{"compound": "BaMg2SeS2", "space_group": "Immm", "system": "+3% uniaxial strain along [001], other dimensions held", "method": "HSE06 hybrid DFT", "calculated band gap E_g [eV]": 2.75}
{"compound": "Rb2InScS4", "space_group": "P2/m", "method": "HSE06 hybrid DFT", "calculated band gap E_g [eV]": 2.40}
{"compound": "MgLaNO", "space_group": "P4/mmm", "method": "HSE06 hybrid DFT", "calculated band gap E_g [eV]": 1.21}
{"compound": "Pb2Hg4Se3S3", "space_group": "P1", "method": "HISS+SOC", "remark": "doubtful: it relaxed to a cell whose proportions differ from the given one's by over 8%", "calculated band gap E_g [eV]": 2.23}
{"compound": "V2FeW", "space_group": "P4/mmm", "method": "HISS", "calculated band gap E_g [eV]": 0.00}
{"compound": "SrAu4Ag", "space_group": "F-43m", "method": "optB88-vdW", "calculated band gap E_g [eV]": 0.00}
{"compound": "MgGeN2 (magnesium germanium nitride)", "space_group": "R-3m", "method": "HSE06 hybrid DFT", "calculated band gap E_g [eV]": 1.33, "expt.": "MgGeN2 (Pna21): band gap 4.28 eV (film, optical transmittance)"}
{"compound": "B4PN3", "space_group": "Imm2", "method": "HSE06 hybrid DFT", "calculated band gap E_g [eV]": 2.29}
{"compound": "AgAuInBS4", "space_group": "I-4", "method": "PBEsol+D3(BJ)", "calculated band gap E_g [eV]": 0.54}
{"compound": "ZrFePt2", "space_group": "C2/m", "method": "HISS", "calculated band gap E_g [eV]": 0.00}
{"compound": "CuInGeS4", "space_group": "I-4", "system": "+2% biaxial strain parallel to (100)", "method": "HSE06 hybrid DFT", "calculated band gap E_g [eV]": 2.25}
{"compound": "IrPdGeSi", "space_group": "Pmn21", "method": "HSE06 hybrid DFT", "calculated band gap E_g [eV]": 0.00}
{"compound": "CaInCl3", "space_group": "Cmcm", "system": "on the lattice of CaInBr3", "method": "GW (G₀W₀@r2SCAN)", "calculated band gap E_g [eV]": 5.61}
{"compound": "HgNi", "space_group": "Pm-3m", "method": "WC", "calculated band gap E_g [eV]": 0.00}
{"compound": "MgZn2O3", "space_group": "I-4m2", "system": "at 5 GPa", "method": "rMGGAC", "calculated band gap E_g [eV]": 2.09, "expt.": "MgZn2O3 (alloy, P63mc): band gap 3.99 eV (film, optical transmission)"}
{"compound": "MnHgSeTe", "space_group": "Cm", "method": "HISS", "calculated band gap E_g [eV]": 0.89}